Calculated properties

| crystal | symmetry | case | functional | remark | result | experimental value |
|---|---|---|---|---|---|---|
| monoclinic Cd3Al3Bi3SeS2 | Cm | - | PET-OMat-S (machine-learned potential) | - | shear modulus (Hill average) 18.96 GPa; Young's modulus (Hill average) 48.98 GPa; Poisson's ratio (Hill average) 0.292; longitudinal speed of sound in a polycrystal 3.457 km/s; transverse speed of sound in a polycrystal 1.874 km/s; elastic Debye temperature 199.4 K | - |
| triclinic Si3GeTe4I4 | P1 | -2.25% biaxial strain in the (010) plane, other dimensions held | sX-LDA | - | calculated band gap 1.0 eV | - |
| monoclinic Ca2CoNi2 | C2/m | - | r2SCAN | not the ground state | longitudinal speed of sound in a polycrystal 4.918 km/s; transverse speed of sound in a polycrystal 2.666 km/s; elastic Debye temperature 336.0 K | - |
| cubic CdO2 | Pa-3 | -1.2% biaxial strain in the (110) plane | r2SCAN | - | density 6.460 g/cm³; mean distance to the nearest neighbour 1.752 Å; shortest distance from Cd to its first shell of neighbours 2.283 Å; longest distance from Cd to its first shell of neighbours 2.312 Å; strain normal to the (110) plane 1.405 % | - |
| cubic Y6AlSnC2 | Fm-3m | - | MACE-MPA-0 (machine-learned potential) | without LO-TO splitting | highest zone-center phonon frequency 454 cm-1 | - |
| spinel MgTi2O4 | - | +2% uniaxial strain along [001] | GFN1-xTB (tight binding) | - | volume 9 Å³/atom | - |
| cubic KNaRbIrH6 | F-43m | - | LDA | doubtful: the cell is unstable against strain in DFT | elastic constant C11 82.44 GPa; elastic constant C12 9.00 GPa; elastic constant C44 -35.14 GPa | - |
| ScTlSnBr6 | P312 | - | HSE06 | - | calculated smallest direct gap 3.645 eV | - |
| MgZnAsI | R-3m | - | PET-OMat-S+D3(BJ) (machine-learned potential) | - | formation energy -0.7 eV/atom | - |
| hexagonal LiO | P6_3/mmc | -1% uniaxial strain along [11-20] | PBEsol | - | lowest optical phonon at the zone centre (negative if imaginary) 132.4 cm⁻¹; mean lattice thermal conductivity at 300 K 6.367 W/(m K); lattice thermal conductivity across the c axis at 300 K 7.004 W/(m K); mean lattice thermal conductivity at 300 K with a single isotope of each element 6.429 W/(m K) | - |
| gamma-GaSe | R3m | +1% uniaxial strain along [1-100] | rVV10 | - | volume 26 Å³/atom | unstrained GaSe (P63/mmc): volume = 24.13 Å³/atom (diffraction) |
| rhombohedral HgCd2S2Se | R3m | on the lattice of HgMg2S2Se | HSE06 | - | mean distance to the nearest neighbour 2.513 Å; mean distance from the Cd site to its 4 nearest neighbours 2.513 Å | - |
| orthorhombic Ba2Sr2SbBr5 | Immm | - | LDA | doubtful: it includes the strain energy of another functional's geometry | formation energy -2.1 eV/atom | - |
| tetragonal BeZnO2 | I-42d | +0.5% biaxial strain in the (100) plane | HSE06 | - | calculated smallest direct gap 4.574 eV | - |
| orthorhombic RuP4 | C222_1 | - | LAK | - | volume 16 Å³/atom | RuP4 (P-1): volume = 15.44 Å³/atom (diffraction) |
| WSSe | P-6m2 | +3.6% shear strain between [1-100] and [0001] | LDA | - | lowest optical phonon at the zone centre (negative if imaginary) 22.96 cm⁻¹ | - |